Computed values

We ran PBE+D3(BJ) on S_Mo^× in MoTiS4 in P-6m2, #187 (24 atoms per supercell) and found that its mean outward shift of the defect site's first shell of neighbours is 0.045 Å and its largest shift of a host atom is 0.078 Å. We ran DFT-PBE on Al substituting for Zn in CdZnSeTe in R3m (14.3% Al) and found that its lattice constant a is 4.367 Å, its lattice constant c is 21.65 Å, its mean distance from the doped site to its 4 nearest neighbours is 2.567 Å and its change in volume per atom is 0.997 %. As measured, NaNO3 (R-3c) has a volume of 12.48 Å³/atom (293 K, diffraction). We ran DFT-PBEsol on nitratine (NaNO3) in R-3c and found that its volume is 12.4 Å³/atom. When Pt2Mo-type Ni2V(001) in Immm, #71 (slab thickness = 15.0 Å) is calculated with DFT-PBE, the work function is 4.51 eV.